Simulation summary

In experiments on EuC2 (C2/c), the volume is 18.70 Å³/atom (298 K, diffraction). Within r²SCAN, EuC2 in C2/c, No. 15 is found to have a mean atomic volume of 17 A^3/atom. YTaON2 in Pnma, No. 62 was studied in r2SCAN shifted to the HSE06 gap, where its calculated energy difference ΔE (absorption onset minus band gap) equals 0.03 eV, its lowest photon energy with direct absorption coefficient α_dir ≥ 10 μm⁻¹ equals 2.70 eV, its absorption coefficient at 589 nm from direct transitions equals 0.47 per μm and its ideal solar cell efficiency for a 0.5 μm thick absorber with direct absorption only equals 19.7 %.